Simulation summary

According to HSE06 hybrid DFT, monoclinic Al₃GaO₆ (Pc, #7) has a net spin moment of 0.00 μ_B/atom.
According to r2SCAN meta-GGA, the (0001) surface of Hg3Ti6N4 (P63/mmc) (remark: on (0001), nearest to Hg) has a r2SCAN activation energy for H₂O dissociation from the gas phase of 1.30 eV, a kinetic barrier to dissociation of surface-bound H₂O with the r2SCAN meta-GGA of 1.51 eV and a r²SCAN transition state energy for dissociative chemisorption of H₂O of 1.30 eV.
According to r2SCAN meta-GGA, the (001) surface plane of orthorhombic I₂In₂Pb₃Te₃ (Cmcm, #63) has a surface energy γ of 0.06 J/m^2.
According to r2SCAN meta-GGA, the (001) surface plane of tetragonal HfN₃Ti₂ (I4/mmm, #139) has a surface energy γ of 1.46 J/m^2.
According to PET-MAD, on structures that it relaxed and DFT didn't, the (0001) surface plane of trigonal Ag₆CV₂ (P3̄m1, #164) (remark: on the second side of (0001), next to Ag) has an energy barrier for dissociating gaseous H₂O on the surface from a machine learning force field (MLFF), with structures optimised by the same model of 1.33 eV, a dissociation barrier of adsorbed H₂O (MLIP, on MLIP-relaxed structures) of 1.59 eV, a H₂O dissociation TS energy from a machine-learning potential on structures it optimized of 1.33 eV and a dissociative adsorption energy of H₂O with fragments on neighboring sites, relaxed and evaluated with a machine-learned potential of 0.96 eV.
According to r2SCAN meta-GGA, tetragonal B₂Co₅Zn (I4/mcm, #140) has an E_f of -0.02 eV per atom.
According to r2SCAN meta-GGA, YIr3B (Pc) has a calculated Eg of 0.00 eV.
At the r2SCAN meta-GGA level, C15 Co₂Ta (Fd3̄m, #227) shows a crystal density of 12.89 g/cm³, a cohesive energy (E_coh) of 5.91 eV per atom and a density of states at the Fermi level of 0.684 per eV per atom. Experimentally, Co2Ta (α, MgZn2 type, P63/mmc) has a density of 12.73 g/cm³ (X-ray density, X-ray diffraction).
At the r2SCAN+rVV10 level, cubic FeRu₇Te₈Th₈ (F4̄3m, #216) shows a crystal density of 10.35 g/cm³, an energy above the lowest-energy combination of other phases of 163 meV per atom and a cohesive energy (E_coh) of 5.88 eV per atom.
At the r2SCAN meta-GGA level, monoclinic LiO₈Sb₃ (P2₁/c, #14) shows an average volume per atom of 11.3 Å³ per atom. When it is measured, the volume is 11.20 Å³/atom (diffraction).
At the r2SCAN meta-GGA level, hexagonal FeSe₁₆W₇ (P6̄m2, #187) shows an average volume per atom of 21.8 Å³ per atom.
According to r2SCAN+rVV10, orthorhombic Ge₂IrNi (Pmn2₁, #31) has a crystal density of 11.39 g/cm³, an energy above the lowest-energy combination of other phases of -21 meV per atom, a cohesive energy (E_coh) of 5.50 eV per atom and a density of states at the Fermi level of 0.16 per eV per atom.